First-principles data

Task: estimate the PET-MAD-S 1.6 (machine-learned potential) result for InScAl2N4 (No. 82).
Answer: shear modulus (Hill average) 80.05 GPa, Young's modulus (Hill average) 207.8 GPa, elastic constant C11 241.5 GPa, elastic constant C12 139.7 GPa, elastic constant C13 142.6 GPa and elastic constant C33 211.9 GPa

Q: What does vdW-DF-C09 give for C15 CaAl2 (No. 227)?
A: The density of states within about 0.2 eV of the Fermi level is 0.475 states/eV per atom.

Q: What does GGA-PBE give for Zn2SSe (P3m1)?
A: The volume is 22 Å³/atom.

Q: What does PBEsol+SOC give for face-centered cubic Ir?
A: The volume is 14 Å³/atom.
In the lab, Ir (Fm-3m) shows a volume of 14.15 Å³/atom (diffraction).

Q: What does MACE-MPA-0 (machine-learned potential) give for ferroelectric NaNO2 (biaxially strained by -1% in the (010) plane)?
A: The energy relative to the unstrained cell is 0.396 meV/atom and the mean in-plane stress, positive in tension is -0.464 GPa.

Q: What does GGA-PBE give for rorisite (CaFCl) (No. 129) (P = 2 GPa)?
A: The volume is 17 Å³/atom.
Experiment gives CaFCl (P4/nmm) at ambient pressure a volume of 17.23 Å³/atom (diffraction).

Q: What does HSE give for Al2PSb (No. 115)?
A: The computed smallest direct gap is 1.288 eV.

Task: estimate the GGA-PBEsol result for CaPb3 (No. 221).
Answer: longitudinal speed of sound in a polycrystal 2.687 km/s, transverse speed of sound in a polycrystal 1.407 km/s and elastic Debye temperature 152.9 K

Task: estimate the HSE06@PBE result for zinc-blende GaP (No. 216) (P = 1.5 GPa).
Answer: computed band gap 2.2 eV
When GaP (zincblende, F-43m) at ambient pressure is measured, the band gap is 2.2 eV (300 K).

Task: estimate the GGA-PBEsol result for cubic BAs (F-43m) (at 12 GPa).
Answer: lattice constant a 4.665 Å, density 5.608 g/cm³, mean distance to the nearest neighbour 2.020 Å, shortest distance from As to its first shell of neighbours 2.020 Å, longest distance from As to its first shell of neighbours 2.020 Å and change in volume -7.064 %
In experiments on BAs (F-43m) at ambient pressure, a = 4.777 Å and the density is 5.22 g/cm³.

Q: What does SCAN give for BeZnS2 (P-4m2) (-1.2% uniaxial strain along [001])?
A: The volume is 17 Å³/atom.

Task: estimate the HSEsol result for ScGaN2 (No. 115).
Answer: computed band gap 3.1 eV

Task: estimate the HSE06@PBE result for wurtzite GaN (No. 186) (biaxially strained by -2.25% in the (0001) plane).
Answer: computed smallest direct gap 3.308 eV
As measured, unstrained GaN (wurtzite, P63mc) has a band gap of 3.39 eV (298 K).

Task: estimate the PBE+D3(BJ) result for beta-Sn (No. 141).
Answer: density of states within about 0.2 eV of the Fermi level 0.475 states/eV per atom, mean Fermi velocity 12.79 10⁵ m/s, Drude plasma energy (mean over directions) 9.127 eV, Drude plasma energy (in the basal plane) 9.423 eV, Drude plasma energy (along c) 8.504 eV and resistivity times mean free path, ρλ (mean over directions) 8.293 10⁻¹⁶ Ω m²

Task: estimate the GGA-PBE result for B1 LiBr.
Answer: Poisson's ratio (Hill average) 0.241, longitudinal speed of sound in a polycrystal 3.706 km/s, transverse speed of sound in a polycrystal 2.165 km/s and elastic Debye temperature 259.4 K
Measurements on it find a Poisson's ratio of 0.256 (298 K, isotropic value quoted from compiled elastic data), a longitudinal speed of sound of 3.621 km/s (isotropic speed), a transverse speed of sound of 2.072 km/s (NaCl structure, polycrystal, derived from elastic constants and density, VRH average) and a Debye temperature of 274 K (NaCl structure, 0 K, from elastic constants, low-temperature limit).

Task: estimate the r2SCAN+D3(BJ)-ATM result for LaAuGe (No. 186).
Answer: volume 24 Å³/atom
As measured, it has a volume of 23.45 Å³/atom (diffraction).

Task: estimate the vdW-DF-cx result for L12 TiPd3 (uniaxial strain ∥ [001]: +1.6%) (remark: doubtful).
Answer: density of states within about 0.2 eV of the Fermi level 0.350 states/eV per atom

Task: estimate the GGA-PBEsol result for TiTaNbAl5 (P4/mmm).
Answer: energy of formation -0.3 eV/atom

Q: What does r²SCAN give for fluorite-type CoSi2 (P = 15 GPa)?
A: The density of states within about 0.2 eV of the Fermi level is 0.299 states/eV per atom, the mean Fermi velocity is 8.222 10⁵ m/s, the Drude plasma energy (mean over directions) is 6.838 eV and the resistivity times mean free path, ρλ (mean over directions) is 8.956 10⁻¹⁶ Ω m².
Measurements on CoSi2 (Fm-3m) at ambient pressure find a plasma energy of 5.8 eV (optical).

Task: estimate the PET-OMat-S (machine-learned potential) result for RhPtCuAl3 (No. 99) (remark: doubtful: the cell is unstable against strain in DFT).
Answer: bulk modulus 157 GPa

Q: What does MACE-MPA-0 (machine-learned potential) give for W2Ta (No. 164)?
A: The volume is 17 Å³/atom.

Task: estimate the GGA-PBEsol result for ZnTe (No. 216) (P = 0.5 GPa).
Answer: volume 28 Å³/atom
Experimentally, ZnTe (F-43m) at ambient pressure has a volume of 28.22 Å³/atom (diffraction).

Q: What does PET-MAD-S 1.6 (machine-learned potential) give for CsSnAs (P63mc)?
A: The volume is 36 Å³/atom.

Task: estimate the GGA-PBEsol result for Li (No. 229) (b.c.c. input cell).
Answer: lattice constant a 3.434 Å, density 0.569 g/cm³, mean distance to the nearest neighbour 2.974 Å and shortest distance from Li to another atom 2.974 Å
As measured, Li (Im-3m) has a = 3.509 Å (bcc, 293 K) and a density of 0.53 g/cm³ (bcc, 298 K).

Q: What does r²SCAN give for ZrGa2Al (No. 225)?
A: The density of states within about 0.2 eV of the Fermi level is 0.846 states/eV per atom, the mean Fermi velocity is 4.980 10⁵ m/s, the Drude plasma energy (mean over directions) is 6.308 eV and the resistivity times mean free path, ρλ (mean over directions) is 7.914 10⁻¹⁶ Ω m².

Q: What does HSE06@PBE give for α-alane (AlH3)?
A: The computed smallest direct gap is 3.783 eV.
When it is measured, the optical gap is 3.72 eV (powder, UV-vis diffuse reflectance absorption edge).

Task: estimate the GGA-PBE result for zinc-blende GaAs (remark: doubtful: the gap is so narrow that the bands may be crossed or inverted).
Answer: computed band gap 0.1 eV
As measured, it has a band gap of 1.43 eV (zincblende).

Task: estimate the LDA (VWN) result for cubic BaF2 (Fm-3m).
Answer: mean electron mass 0.48 m_e

Task: estimate the GGA-PBEsol result for HfNbC2 (No. 164).
Answer: density of states within about 0.2 eV of the Fermi level 0.333 states/eV per atom, mean Fermi velocity 5.278 10⁵ m/s, shear modulus (Hill average) 154.5 GPa, Young's modulus (Hill average) 385.7 GPa, elastic constant C11 471.4 GPa and elastic constant C12 135.3 GPa

Q: What does GGA-PBEsol give for YScGaN3 (No. 156)?
A: The static permittivity is 51.

Task: estimate the EAM (force field) result for Ta3W3Al2 (No. 155) (remark: without LO-TO splitting).
Answer: top optical phonon 272 cm-1

Task: estimate the PET-OMAD-S (machine-learned potential) result for BaAlSi (No. 187).
Answer: volume 27 Å³/atom